| crystal | symmetry | method | result | experiment |
|---|---|---|---|---|
| RhGaGe₂ | #63 | r²SCAN | electrons per atom (filled shells, Ge 4s) 1.4; band centre from the Fermi level (filled shells, Ge 4s) -8.88 eV; electrons per atom (filled shells, Ge 4p) 2.6; band centre from the Fermi level (filled shells, Ge 4p) -4.52 eV | - |
| C₆H₆N₁₀O₁₀ | #14 | r²SCAN+rVV10 | mean Bader basin volume (C) 7.5 Å³; mean Bader basin volume (H) 1.9 Å³; mean Bader basin volume (O) 16.7 Å³; mean Bader basin volume (N) 10.5 Å³ | - |
| K2NiMo2O8 | Cmce | r²SCAN+U | volume 16.9 Å³/atom | volume 16.80 Å³/atom (diffraction) |
| Eu(OH)Cl | #186 | HSE | theoretical band gap 2.51 eV | - |
| Y3ReO7 | C2221 | r²SCAN | field gradient Vzz (Re) -15.0 ×10²¹ V/m²; field gradient's asymmetry (Re) 0.91; quadrupole coupling size (Re) 703 MHz; highest NQR line (Re) 189 MHz | - |
| Pd₁₂AgSn₃ | #123 | r²SCAN | colour CIELAB (L*) 83; colour CIELAB (a*) -1; colour CIELAB (b*) 2; colour CIELAB (C*) 2 | - |
| KCoOsP₂ | #119 | r²SCAN | electrons per atom (filled shells, P 3p) 3.7; band centre from the Fermi level (filled shells, P 3p) -4.17 eV | - |
| HfPdAu | #107 | r²SCAN | states at the Fermi level 0.33 per eV per atom | - |
| V₄NiGeC₂ | #187 | r²SCAN | formation energy -0.43 eV/atom | - |
| ordered BaRh₂Sb₁.₅As₀.₅ | #115 | r²SCAN | log moment slope with log volume 1.77; hydrostatic bulk modulus 94.6 GPa | - |
| C₃H₆ClNO | #14 | r²SCAN+rVV10 | mean Bader basin volume (C) 7.5 Å³; mean Bader basin volume (H) 4.9 Å³; mean Bader basin volume (O) 16.4 Å³; mean Bader basin volume (N) 17.3 Å³; mean Bader basin volume (Cl) 31.0 Å³ | - |
| CoNiB | Fmmm | r²SCAN | states at the Fermi level 0.54 per eV per atom | - |